Calculated properties

| crystal | space group | system | method | remark | result | expt. |
|---|---|---|---|---|---|---|
| SnBa3O4 | - | isolated sheet, -1% uniaxial strain along the shortest lattice vector | DFT (PBEsol) | - | lattice parameter b 7.939 angstrom; ⟨dNN⟩ 2.323 angstrom; distance between the outermost atomic planes 2.260 angstrom; shortest center-to-vertex distance in the Sn coordination polyhedron 2.139 angstrom; maximum first-shell bond length around tin 2.139 angstrom; transverse in-plane strain ε_trans 0.412 % | - |
| GaN (gallium nitride) | Fmm2, orthorhombic | - | rev-vdW-DF2 | doubtful | lattice parameter b 6.143 angstrom | - |
| HfGeSi4O12 | C2, monoclinic | under 6 GPa pressure | DFT (PBEsol) | - | lattice parameter b 4.635 angstrom; c-axis length 10.85 angstrom; mass density 4.379 g cm⁻³; ⟨dNN⟩ 1.653 angstrom; shortest center-to-vertex distance in the O coordination polyhedron 1.616 angstrom; ΔV/V -17.02 % | - |
| GaCrF5 | Immm, orthorhombic | - | DFT (PBEsol) | - | lattice parameter b 6.284 angstrom; c-axis length 7.689 angstrom; mass density 3.932 g cm⁻³ | - |
| Bi2Sc2Se3Te3 | Cm | at 6 GPa | PBE+D3(BJ) | - | lattice parameter b 3.772 angstrom; c-axis length 8.949 angstrom; mass density 7.847 g cm⁻³; ⟨dNN⟩ 2.794 angstrom; ΔV/V -16.37 % | - |
| SiC3 | Pmm2, orthorhombic | under 8 GPa pressure | PBE+D3(BJ) | doubtful | lattice parameter b 5.685 angstrom | - |
| Sn2OF2 | C2/m, monoclinic | +0.8% (100) biaxial strain | rev-vdW-DF2 | - | lattice parameter b 7.969 angstrom; c-axis length 5.221 angstrom | Sn2OF2 (C2/m): a = 9.296, b = 8.076, c = 5.074 Å (diffraction structure determination, on the paper's own axes) |
| Sn4Ge2Se3Te3 | P2/m | at 8 GPa | r2SCAN meta-GGA | doubtful: the k-mesh, or the interpolation on it, may be too coarse | lattice parameter b 4.078 angstrom; c-axis length 10.22 angstrom | - |
| W2NbTaO8 | Cmm2, orthorhombic | +1% (010) biaxial strain | r2SCAN meta-GGA | doubtful: the cells may differ in a second way, such as a distortion that only some of them made, so their differences needn't come from the stated change | lattice parameter b 6.915 angstrom; mass density 9.136 g cm⁻³; ⟨dNN⟩ 2.000 angstrom; shortest center-to-vertex distance in the O coordination polyhedron 1.930 angstrom; maximum first-shell bond length around oxygen 2.152 angstrom; out-of-plane strain ε⊥ for the (010) orientation -0.996 % | - |
| Ge2STe | Cm, monoclinic | +2% (001) biaxial strain | r2SCAN meta-GGA | - | lattice parameter b 4.082 angstrom; c-axis length 13.11 angstrom; mass density 4.996 g cm⁻³; ⟨dNN⟩ 2.572 angstrom; shortest center-to-vertex distance in the Te coordination polyhedron 2.777 angstrom; maximum first-shell bond length around tellurium 3.404 angstrom | - |
| ZnSnO3 (zinc metastannate) | Cm, monoclinic | - | DFT (PBEsol) | - | lattice parameter b 3.188 angstrom; mass density 6.548 g cm⁻³; β (conventional cell) 95.66 degrees | - |
| B4NPAs2 | Pmm2 | at 1.5 GPa | PBE+D3(BJ) | - | lattice parameter b 6.608 angstrom; mass density 3.520 g cm⁻³; ⟨dNN⟩ 1.723 angstrom; ΔV/V -4.799 % | - |
| Sn8CuAu | C222, orthorhombic | [010] axis strained uniaxially by +1% | DFT (PBE) | - | lattice parameter b 11.84 angstrom | - |
| CuAsF4 | Cmmm, orthorhombic | under 8 GPa pressure | DFT (PBEsol) | - | lattice parameter b 6.513 angstrom; c-axis length 3.385 angstrom; mass density 4.855 g cm⁻³; ⟨dNN⟩ 2.004 angstrom; mean bond length between the As site and its 6 nearest neighbours 2.080 angstrom | - |
| Al3In2Sc2N7 | Cm, monoclinic | -1.5% (001) biaxial strain | DFT (PBEsol) | - | lattice parameter b 4.363 angstrom | - |
| CuCl2 (copper(II) chloride) | - | isolated sheet, uniaxial strain εyy = +3%, y in-plane and ⊥ shortest lattice vector | DFT (PBE) | - | lattice parameter b 7.906 angstrom; ⟨dNN⟩ 2.275 angstrom; distance between the outermost atomic planes 2.756 angstrom; shortest center-to-vertex distance in the Cu coordination polyhedron 2.275 angstrom; maximum first-shell bond length around copper 2.275 angstrom; transverse in-plane strain ε_trans -0.105 % | - |